Calculated properties

When Cd2HgS2Se (P3m1, no. 156) is calculated with hybrid DFT (HSE06), the computed electronic band gap is 1.2 eV.
When HfO4Si (P312, no. 149) is calculated with HSE06@PBE, the computed smallest valence-to-conduction band gap at the same k-point is 6.381 eV.
When the ruthenium nickel silicide Ru2NiSi6 (Immm, no. 71) is calculated with DFT (PBE), the computed electronic band gap is 0.0 eV.
When MgCdS2 (R3m) is calculated with SevenNet-0+D3(BJ) (machine-learned potential), the C44 is 15.32 GPa, the Hill-averaged Poisson ratio is 0.362, the longitudinal sound speed in the polycrystalline material is 4.836 km/s, the v_t (polycrystal) is 2.246 km/s and the Debye temperature from elastic constants is 262.2 K.
When the molybdenum iridium silicide MoIrSi (F-43m, no. 216) is calculated with DFT (PBE), the compression modulus is 219 GPa.
We ran PET-OMat-S+D3(BJ) (machine-learned potential) on ordered In0.5Al0.5N (P3m1, no. 156) and found that its E_f is -0.7 eV atom⁻¹.
When ordered NiSi0.75Ge0.25 (Pm, no. 6) is calculated with DFT (r2SCAN), the average volume per atom is 12 A^3/atom.
We ran PBE+U on the potassium chromium platinum fluoride K4CrPtF12 (R-3m, no. 166) and found that its max. atomic spin moment m_s is 1.767 μB.
We ran DFT (PBE) on an ultrathin sheet of SSeSn and found that its lowest Γ-point phonon frequency excluding acoustic modes (imaginary reported as negative) is 129.2 cm^-1.
When fluorite-type CoSi2 (Fm-3m, no. 225) is calculated with LAK (remark: without LO-TO splitting), the ω_max(Γ) is 356 cm^-1.
We ran DFT (PBE) on a sheet of Ga2SeTe2 and found that its electronic density of states near the Fermi level (within about 0.2 eV) is 0.374 states/eV per atom.
We ran GFN1-xTB (tight binding) on wurtzite AsGa (P6_3mc, no. 186) (under uniaxial strain of -2.25% in the [11-20] direction) and found that its average volume per atom is 24 A^3/atom. As measured, unstrained AsGa (F-43m) has a volume of 22.59 Å³/atom (diffraction).